Calculated properties

In experiments on Pt (Fm-3m), the bulk modulus is 273 GPa (300 K, isothermal, Vinet equation-of-state fit to shock and static data). We ran LAK on Pt (Fm-3m) and found that its bulk modulus B0 is 208 GPa. When HfTi2VN4 (No. 10) is calculated with PET-OMat-S (machine-learned potential), the bulk modulus B0 is 259 GPa. We ran PET-OMAD-S (machine-learned potential) on ordered W0.5Mo0.5Se3 (No. 123) and found that its bulk modulus B0 is 81 GPa. We ran PET-OMAD-S (machine-learned potential) on TaNb4C5 (P-6m2) and found that its bulk modulus B0 is 263 GPa. We ran PBE+D3(BJ) on CdZnBr2I2 (Pmm2) and found that its bulk modulus B0 is 15 GPa. We ran PET-OMat-S (machine-learned potential) on HfSnC2 (No. 156) and found that its bulk modulus B0 is 137 GPa. When Pt7Au (No. 225) is calculated with PBEsol, the bulk modulus B0 is 272 GPa. In the lab, HfN (Fm-3m) shows a bulk modulus of 260 GPa. We ran PET-MAD-S 1.6 (machine-learned potential) on rock-salt hafnium nitride (No. 225) and found that its bulk modulus B0 is 232 GPa. When Ga4Al2P5As (No. 25) is calculated with GFN1-xTB (tight binding), the bulk modulus B0 is 67 GPa. When ordered In0.5Ga0.5N (No. 156) (in the InAlN2 lattice) is calculated with LDA, the bulk modulus B0 is 194 GPa. When TiGeO4 (Cmmm) (on the lattice of SnGeO4) is calculated with PBEsol+U, the bulk modulus B0 is 165 GPa. In the lab, Ge (Fd-3m) shows a bulk modulus of 77 GPa (298 K). When diamond-cubic Ge (Fd-3m) is calculated with GFN1-xTB (tight binding), the bulk modulus B0 is 70 GPa. We ran PET-MAD-S 1.6 (machine-learned potential) on ordered Zr0.2Ti0.4Hf0.4N (No. 160) and found that its bulk modulus B0 is 233 GPa. Experimentally, unstrained MgSiN2 (Pna21) has a bulk modulus of 184 GPa (powder). We ran PBE+D3(BJ) on MgSiN2 (R3m) (on the lattice of MgGeN2) and found that its bulk modulus B0 is 89 GPa. When ordered Sn0.5Ge0.5 (No. 186) is calculated with PBEsol, the bulk modulus B0 is 53 GPa. We ran PET-MAD-S 1.6 (machine-learned potential) on HfPtSi2 (Pmmm) (remark: doubtful) and found that its bulk modulus B0 is 166 GPa. When ordered IrGe0.25Si0.75 (No. 26) is calculated with SevenNet-0 (machine-learned potential), the bulk modulus B0 is 131 GPa. Experiment gives Nb (Im-3m) a bulk modulus of 170 GPa (polycrystal, 293 K). When body-centered cubic niobium is calculated with PBE, the bulk modulus B0 is 170 GPa. We ran PET-MAD-S 1.6+D3(BJ) (machine-learned potential) on ordered Sn0.5Ge0.5S0.5Se1.5 (No. 156) and found that its bulk modulus B0 is 39 GPa. We ran SevenNet-0 (machine-learned potential) on Sr2ZrNbO6 (No. 123) and found that its bulk modulus B0 is 157 GPa. We ran r2SCAN on PbSiGe2 (No. 115) and found that its bulk modulus B0 is 58 GPa. We ran MACE-MPA-0 (machine-learned potential) on CoCu5 (P4/mmm) and found that its bulk modulus B0 is 138 GPa. We ran MACE-MPA-0 (machine-learned potential) on TiNbCo4 (No. 216) and found that its bulk modulus B0 is 203 GPa. When ordered InSe0.5S0.5 (No. 164) is calculated with PBE+D3(BJ), the bulk modulus B0 is 28 GPa.